Computed values

compound & space group & system & functional & remark & calculated band gap [eV] & experiment \\
\hline
SnSi4 & R-3m & - & DFT-LDA & doubtful: the gap is so narrow that the bands may be crossed or inverted & 0.12 & - \\
BP & P42/mnm & - & BLYP & - & 0.88 & BP (F-43m): band gap = 2.2 eV (powder, optical spectroscopy) \\
tetragonal Mo-Mn-Fe-Al compound MoMnFeAl & P4mm & - & HSE06 hybrid DFT & - & 0.00 & - \\
C54 TiSi2 & Fddd & +0.8% biaxial strain in the (100) plane & mBEEF & - & 0.00 & unstrained TiSi2 (Fddd): band gap = 0 eV (a metal, no gap) \\